First-principles data

With PBE+D3(BJ), we obtain for beta-TiBr3 in P63/mcm (+1.2% biaxial strain in the (0001) plane) a largest local spin magnetic moment μ_spin of 0.213 μ_B, a strain energy of 0.468 meV per atom and a ⟨σ∥⟩ (tension positive) of 0.329 GPa.

With DFT-LDA, we obtain for Sn2FeNaO6 in #15 (collinear AFM, moments changing sign from one (001) plane to the next) a largest local spin magnetic moment μ_spin of 3.811 μ_B.

Calculations on Zn5CuO6 in #156 with DFT (PBEsol) yield a largest local spin magnetic moment μ_spin of 0.232 μ_B.

Calculations on Si2CrMo2N5 in #160 with HSE06 hybrid DFT (remark: not the ground state) yield a largest local spin magnetic moment μ_spin of 2.128 μ_B.

With PBE+U, we obtain for MnS (manganese sulfide) in #166 a largest local spin magnetic moment μ_spin of 4.500 μ_B. Experimentally, MnS (α, Fm-3m) has an ordered moment of 5 μB (for Mn, 4.2 K).

Calculations on NaMnO2 (sodium manganese dioxide) in #2 ((001) in-plane biaxial strain of -3.6%, no out-of-plane cell relaxation) with DFT-LDA yield a largest local spin magnetic moment μ_spin of 3.660 μ_B. When unstrained NaMnO2 (P-1) is measured, the ordered moment is 2.92 μB (for Mn, neutron powder diffraction).

Calculations on MnO in R-3m with SCAN yield a largest local spin magnetic moment μ_spin of 4.445 μ_B. Experimentally, it has an ordered moment of 4.7 μB (NaCl type, rhombohedrally distorted, for Mn).

With PBE0, we obtain for Mn3CdSe4 in #156 a largest local spin magnetic moment μ_spin of 4.543 μ_B.

Calculations on gaspéite (nickel carbonate) with DFT (PBE) (remark: not the ground state) yield a largest local spin magnetic moment μ_spin of 1.642 μ_B. When it is measured, the ordered moment is 1.9 μB (for Ni, at 4.5 K, by neutron diffraction, on a powder).

Calculations on cubic perovskite lanthanum chromite with DFT (PBEsol) (remark: not the ground state) yield a largest local spin magnetic moment μ_spin of 2.247 μ_B. Experimentally, LaCrO3 (Pnma) has an ordered moment of 2.8 μB (powder, for Cr, neutron diffraction).

With PBE+U, we obtain for Eu2Ba2As2O in #64 a largest local spin magnetic moment μ_spin of 6.750 μ_B.

Calculations on Zn2Cr2Ti2O9 in P-3c1 with PBE+U yield a largest local spin magnetic moment μ_spin of 2.910 μ_B.

With HSE06 hybrid DFT, we obtain for B-phase vanadium dioxide a largest local spin magnetic moment μ_spin of 0.818 μ_B.

With r2SCAN meta-GGA, we obtain for NiInF4 in #60 a largest local spin magnetic moment μ_spin of 1.710 μ_B.

Calculations on GdSO4F in #62 with PBE+U yield a largest local spin magnetic moment μ_spin of 6.830 μ_B.

With DFT (PBE), we obtain for manganese titanate-II (+1.5% biaxial strain parallel to (0001)) a largest local spin magnetic moment μ_spin of 4.312 μ_B, a strain energy of 4.220 meV per atom and a ⟨σ∥⟩ (tension positive) of 4.387 GPa. Experimentally, unstrained MnTiO3 (R3c) has an ordered moment of 3.9 μB (for Mn, 2 K, neutron diffraction).

Calculations on CoSc3B4 in #71 with DFT (PBE) yield a largest local spin magnetic moment μ_spin of 0.000 μ_B.

Calculations on a two-dimensional (2D) nanosheet of CoI2 (cobalt(II) iodide) (fixed FeI2 cell) with HSE06 hybrid DFT (remark: doubtful: the run may have ended in a false, metastable or unconverged electronic or spin state) yield a largest local spin magnetic moment μ_spin of 1.339 μ_B.

With r²SCAN+rVV10, we obtain for VWN2Se2 in P4/mmm (-3% biaxial strain in the (001) plane) a largest local spin magnetic moment μ_spin of 1.400 μ_B.

Calculations on SnHgEuS4 in #34 with PBE+U yield a largest local spin magnetic moment μ_spin of 6.730 μ_B.

With HSE06 hybrid DFT, we obtain for VFeBa2O6 in #25 a largest local spin magnetic moment μ_spin of 3.901 μ_B.

Calculations on Rb3CoNi2F9 in P63/mmc with PBE+U yield a largest local spin magnetic moment μ_spin of 2.770 μ_B.

Calculations on GaV4S8 in #216 (+2.4% uniaxial deformation along [001], cell otherwise fixed) with DFT-LDA yield a largest local spin magnetic moment μ_spin of 1.248 μ_B. Experimentally, GaV4S8 (R3m) has an ordered moment of 0.3 μB (for V, the larger of two sites' moments, at 1.5 K, by neutron diffraction, on a powder).

With r2SCAN meta-GGA, we obtain for NiCdO2 in #166 (+2.4% biaxial strain parallel to (0001)) a largest local spin magnetic moment μ_spin of 1.642 μ_B.

With DFT (PBEsol), we obtain for Li2MnF6 (lithium hexafluoromanganate(IV)) in #136 ((001) in-plane biaxial strain of -2.4%, no out-of-plane cell relaxation) a largest local spin magnetic moment μ_spin of 2.693 μ_B, a strain energy of 7.122 meV per atom and a ⟨σ∥⟩ (tension positive) of -3.827 GPa.

Calculations on Ni3ZnO4 in #166 (+1% biaxial strain parallel to (0001)) with DFT (PBEsol) yield a largest local spin magnetic moment μ_spin of 1.283 μ_B, a strain energy of 1.360 meV per atom and a ⟨σ∥⟩ (tension positive) of 2.589 GPa.

Calculations on CrZrSi in #62 with DFT (PBE) yield a largest local spin magnetic moment μ_spin of 0.000 μ_B.

With r2SCAN meta-GGA, we obtain for VKOF3 in #12 a largest local spin magnetic moment μ_spin of 1.070 μ_B.

With AM05+U, we obtain for TiBiSc2O6 in R32 a largest local spin magnetic moment μ_spin of 0.370 μ_B.

With r2SCAN meta-GGA, we obtain for MgFeNi4O8 in F-43m a largest local spin magnetic moment μ_spin of 3.890 μ_B.

Calculations on CuCoBa2O6 in #164 (-3% [0001] uniaxial strain) with DFT (PBEsol) (remark: doubtful) yield a largest local spin magnetic moment μ_spin of 0.647 μ_B, a strain energy of 5.777 meV per atom and an applied uniaxial stress (σ > 0 for tension) of -7.572 GPa.

Calculations on V2PtCu2O7 in #74 with PBE+U yield a largest local spin magnetic moment μ_spin of 0.000 μ_B.